DFT results

Crystal	Space group	System	Theory	Remark	Result	experiment
Sn₄Pt₃	C2/m, #12	(110)-oriented surface, 8.0 Å film	optB88-vdW	-	work function Φ 4.63 eV	-
Zn₄Sc₃Si₂	P31m, #157	indium atom occupying a silicon lattice site (InSi), 1 in 6	OFR2	-	density of states within about 0.4 eV of the Fermi energy 0.336 states/eV per atom	-
W₃TaS₇Te	P1, #1	chlorine atom occupying a sulfur lattice site (ClS) (site 3 of 7), 1 in 14	r2SCAN+D3(BJ)	-	density of states within about 0.4 eV of the Fermi energy 0.199 states/eV per atom	-
Zr2NiGe2	C2/m	(010) surface, 7.9 Å film	PBEsol	-	work function Φ 4.21 eV	-
TiTa₂Si₃C₆	P3m1, #156	nitrogen atom occupying a carbon lattice site (NC) (site 5 of 6), 1 in 18	HSE03+SOC	-	density of states within about 0.4 eV of the Fermi energy 0.247 states/eV per atom	-
VTi₂ZrN₄	R-3m, #166	sulfur atom occupying a nitrogen lattice site (S_N) (next to 3 Ti and 3 Zr), 1 in 16	r2SCAN	-	density of states within about 0.4 eV of the Fermi energy 0.476 states/eV per atom; spin polarization ratio near the Fermi energy 23.84 %; net spin magnetisation per cell 5.107 Bohr magnetons; largest atomic spin magnetic moment 1.542 Bohr magnetons	-
ordered Hf₀.₅Zr₀.₂₅Ti₀.₂₅N	C2/m, #12	(010)-oriented surface, 7.9 Å film	r2SCAN	-	γ_surf 2.89 J/m²	-
Pt₂MnZr	I4/mmm, #139	(100)-oriented surface, 6.0 Å film	PBEsol	-	work function Φ 4.38 eV	-
B2 iron monoaluminide	-	ruthenium atom occupying an iron lattice site (RuFe), 1 in 16	PBEsol	-	density of states within about 0.4 eV of the Fermi energy 1.118 states/eV per atom; spin polarization ratio near the Fermi energy -57.81 %; net spin magnetisation per cell 10.61 Bohr magnetons; largest atomic spin magnetic moment 1.057 Bohr magnetons	-
ordered Cs₀.₅Rb₀.₅CdP	P-3m1, #164	(11-20)-oriented surface, 6.6 Å film	r2SCAN	-	γ_surf 0.46 J/m²	-
Al₂SrH₂	P-3m1, #164	(11-20)-oriented surface, 9.0 Å film	PET-MAD-S 1.6 (machine-learned potential)	-	γ_surf 1.02 J/m²	-
Zn₃Cd₂MgTe₆	Pm, #6	gallium atom occupying a zinc lattice site (GaZn) (site 3 of 3), 1 in 12	PBEsol	-	ΔE_sub 0.82 eV	-
ZrCuNaS₃	Cmcm, #63	-	HSE06	-	lattice parameter a 3.706 Å; lattice parameter b 13.06 Å; lattice constant c 9.774 Å	a = 3.688, b = 12.838, c = 9.726 Å (single crystal, single-crystal X-ray diffraction, on the paper's own axes)
Ni	Fm-3m	(110) surface, 3.7 Å film	PBEsol	-	γ_surf 2.67 J/m²	Ni (Fm-3m): mean surface energy = 2.28 J/m² (crystal-vapor)
ordered Na₀.₅Li₀.₅BeP	P-3m1, #164	(11-20)-oriented surface, 7.3 Å film	PBEsol	-	calculated lowest direct band-gap energy E_dir 1.492 eV	-
AlPd₂	I4/mmm, #139	(001)-oriented surface, 14.8 Å film	HISS	doubtful	density of states within about 0.2 eV of the Fermi energy 0.345 states/eV per atom	-
Ga₄Pt₃IrLa₂	P-4m2, #115	-	r2SCAN	-	lattice parameter a 4.298 Å; lattice constant c 10.43 Å	-
BaGeP₂	I-42d, #122	neutral vacancy on the phosphorus sublattice (VP), 32-atom cell, from the pure elements	SevenNet-0 (machine-learned potential)	-	defect formation enthalpy ΔHf 0.50 eV	-
GaSc₃O₆	R-3, #148	germanium atom occupying a gallium lattice site (GeGa) (site 1 of 2), 1 in 4	LDA	doubtful: it includes the strain energy of another functional's geometry	ΔE_sub 2.42 eV	-
Mn2PtNi9	P-3m1	(0001) surface, 18.4 Å film	PBEsol	doubtful	spin polarization ratio near the Fermi energy -39.57 %	-
ZnCd₅Te₆	P31m, #157	-	r2SCAN+rVV10	-	calculated E_gap 1.21 eV	-
Zn₂Ag₅Ba	Immm, #71	(100)-oriented surface, 10.4 Å film	N12	-	density of states within about 0.2 eV of the Fermi energy 0.422 states/eV per atom	-
Ba2SiO4	P21/m	(010) surface, 8.5 Å film	PBEsol	-	valence band maximum below the vacuum level 5.37 eV	-
MoMg₃O₆	R3, #146	neutral antisite magnesium on the molybdenum sublattice (MgMo), 70-atom cell	PBEsol	-	net spin magnetisation per cell 4 Bohr magnetons; largest atomic spin magnetic moment 0.479 Bohr magnetons	-